Task: estimate the LDA result for Cs2YSbTe4 in No. 10.
Answer: directionally averaged hole effective mass (harmonic mean) 0.347 m0

Q: What does PBEsol give for InGaB2Sb4 in Amm2?
A: The volumetric mass density is 5.970 g/cm^3, the average nearest-neighbor distance ⟨dNN⟩ is 2.426 angstrom, the a is 4.012 angstrom, the unit-cell parameter b is 8.033 angstrom, the unit cell dimension c is 11.97 angstrom and the average distance from the Sb site to the atoms in its nearest-neighbour shell is 2.412 angstrom.

Q: What does r2SCAN give for BiCrO3 in R-3c (remark: not the ground state)?
A: The cell volume per atom is 11.6 Å^3/atom.
Measurements on BiCrO3 (C2/c) find a volume of 11.77 Å³/atom (50 K, diffraction).

Q: What does HSE06+D3 give for β-InSe in P63/mmc (+2% uniaxial strain along [1-100], other dimensions held)?
A: The calculated electronic band gap is 1.10 eV.
In experiments on unstrained InSe (P63/mmc), the band gap is 1.28 eV.